{"formula": "Ba8Nb7O24", "sg": "P3m1", "xc": "r2SCAN", "remark": "the magnetic order is undecided", "largest atomic magnetic moment [Bohr magnetons]": 0.10, "saturation magnetization [T]": 0.01, "unsigned degree of spin polarisation at EF [%]": 16}
{"formula": "Li2NiSiO4", "sg": "Pmn21", "xc": "r2SCAN+U, with HSE06's ε∞", "highest zone-centre vibrational frequency including the LO shift [cm-1]": 1013}
{"formula": "ordered Mg0.75Cd0.25O", "sg": "Cm", "xc": "HSE06", "computed minimum direct energy gap [eV]": 3.41, "crystallographic density Dx [g/cm³]": 4.02, "formation energy ΔEcp relative to the most competing phases [meV atom⁻¹]": 103}
{"formula": "MgBeTe2", "sg": "I-42d", "xc": "HSE06", "computed minimum direct energy gap [eV]": 2.90}
{"formula": "MgCa3Te4", "sg": "Cmmm", "case": "(001) facet, sites: 1", "xc": "the study of adsorption in the RPA (on RPBE's orbitals and r2SCAN's structures)", "H2O adsorption energy (RPA) [eV]": -1.15}
{"formula": "BaLiGe2", "sg": "Pnma", "case": "(001) facet", "xc": "r2SCAN", "work function Φ [eV]": 2.66}
{"formula": "In2MgN2", "sg": "R-3m", "xc": "r2SCAN+rVV10", "crystallographic density Dx [g/cm³]": 6.50, "formation energy ΔEcp relative to the most competing phases [meV atom⁻¹]": 0, "atomization energy per atom [eV atom⁻¹]": 3.74}
{"formula": "urea phase I (CH4ON2)", "xc": "r2SCAN+rVV10", "ΔEf [eV atom⁻¹]": -0.57, "observed": "formation enthalpy = -333.4 kJ/mol (298.15 K, oxygen-bomb combustion calorimetry)"}
{"formula": "CrGeS3", "sg": "R-3", "xc": "r2SCAN+rVV10", "phonon MFP at 50% of cumulative κL at 300 K from the Boltzmann transport equation with r2SCAN [nm]": 148.8, "τ_4ph⁻¹/τ_tot⁻¹ for heat-carrying modes (r2SCAN-BTE, T = 300 K) [%]": 4.0}
{"formula": "Mg3Se4O10Cl2", "sg": "C2/m", "xc": "r2SCAN+U", "bulk modulus B [GPa]": 42}
{"formula": "RhTi3C2", "sg": "P63/mmc", "xc": "r2SCAN", "shear elastic modulus [GPa]": 96, "Young's modulus [GPa]": 251}
{"formula": "Ba3In2O6", "sg": "I4/mmm", "case": "gap: HSE06, wavelength: 532, thickness: 500", "xc": "r2SCAN with independent particles and HSE06's gap, where absorption reaches 1 per μm", "remark": "by direct transitions alone, 0.75 eV above the indirect gap", "photon energy at which the absorption coefficient reaches 1 μm⁻¹ [eV]": 2.84}
{"formula": "Pd4PrSb2", "sg": "P42/mnm", "xc": "r2SCAN", "average volume per atom [A^3/atom]": 19.7}
{"formula": "GaMn2Ge", "sg": "P21", "case": "(100) facet", "xc": "r2SCAN", "work function Φ [eV]": 4.02}
{"formula": "Ir6Sr4O19", "sg": "I23", "xc": "r2SCAN", "largest atomic magnetic moment [Bohr magnetons]": 0.51, "saturation magnetization [T]": 0.00, "unsigned degree of spin polarisation at EF [%]": 0.00, "energy by which FM order is favored over the best competing order [meV per magnetic atom]": -19}
{"formula": "strontium hafnate (SrHfO3)", "sg": "Pnma", "xc": "G0W0@r2SCAN", "G0W0 onset of fast impact ionisation for electrons [eV]": 10.3, "computed Eg (G0W0, as used in the ionization rates) [eV]": 6.54, "onset energy of fast impact ionization for holes (G0W0) [eV]": 14.3, "G0W0 electron lifetime at 15 eV above the CBM [fs]": 1.20, "observed": "SrHfO3 (Pnma): band gap = 6.1 eV (film, spectroscopic ellipsometry)"}
{"formula": "InScO3", "sg": "P63cm", "xc": "AMSET without the carriers' screening of phonons (r2SCAN's bands fitted to HSE06's, with spin-orbit coupling)", "electron mobility at 900 K (AMSET) [cm2/V·s]": 8, "peak n-type thermoelectric power factor S²σ at 900 K from AMSET [μW/(cm K²)]": 2.3, "Seebeck coefficient calculated with AMSET at 900 K and an electron concentration of 10¹⁹ cm⁻³ [uV/K]": -311, "peak n-type ZT at 900 K with an assumed lattice thermal conductivity": 0.18, "AMSET-calculated n-type mobility at 900 K along the axis with the second-highest mobility [cm2/V·s]": 9, "Fröhlich scattering rate for electrons in the pristine material at 900 K [per ps]": 435.7}
{"formula": "AlZn11Y", "sg": "C2/m", "xc": "r2SCAN", "ρph(300 K) along the best-conducting direction (r2SCAN, SOC-corrected where applicable) [μΩ·cm]": 10.35}
{"formula": "La3InTe6", "sg": "P-1", "xc": "r2SCAN+rVV10", "ΔEf [eV atom⁻¹]": -1.47}
{"formula": "Cr5Ga", "sg": "Cmmm", "xc": "r2SCAN", "spectral width of the hyperbolic region [eV]": 0.00, "CIELAB chroma": 2, "CIE 1976 lightness (L*)": 75, "a* (CIE 1976 L*a*b*)": 2, "colour coordinate b*": -1, "solar absorptance αs (flat surface) [%]": 46}
{"formula": "BaSiO3", "sg": "P212121", "xc": "r2SCAN", "a-axis lattice thermal conductivity at 300 K (r2SCAN, phonon BTE) [W m⁻¹ K⁻¹]": 2.41, "κph(300 K) parallel to b from the Peierls–Boltzmann equation at the r²SCAN level [W m⁻¹ K⁻¹]": 0.73, "κL,c(300 K) from DFT (r2SCAN) + phonon BTE [W m⁻¹ K⁻¹]": 0.83, "phonon MFP at 50% of cumulative κL at 300 K from the Boltzmann transport equation with r2SCAN [nm]": 2.6, "isotopically pure average lattice thermal conductivity at 300 K (r2SCAN, BTE) [W m⁻¹ K⁻¹]": 1.34, "τ_4ph⁻¹/τ_tot⁻¹ for heat-carrying modes (r2SCAN-BTE, T = 300 K) [%]": 23.1}
{"formula": "Cu2ZnIn2S5", "sg": "Cm", "xc": "an independent-particle absorption spectrum (r2SCAN+rVV10, shifted to HSE06's gap)", "computed absorption onset offset E_onset − Eg [eV]": 0.09, "birefringence at a wavelength of 589 nm": 0.181, "index of refraction at 589 nm": 2.77}
{"formula": "CdAg2SiSe4", "sg": "I-42m", "xc": "r2SCAN+rVV10", "bulk modulus B [GPa]": 57}
{"formula": "cubic yttrium oxide", "xc": "Boltzmann equation in the hybrid HSE06", "coherence fraction κC/κL at 300 K (HSE06, BTE) [%]": 7.09, "κL,max/κL,min at 300 K (HSE06, BTE)": 1.00, "κL along the lowest-κL direction (HSE06, 300 K) [W m⁻¹ K⁻¹]": 12.93, "average phonon linewidth as a percentage of frequency at 300 K from a BTE calculation at the HSE06 level [%]": 1.37, "mean phonon thermal conductivity at 300 K from Boltzmann transport with the HSE06 hybrid functional [W m⁻¹ K⁻¹]": 12.93, "observed": "thermal conductivity = 13.5 W/(m K) (approximate value)"}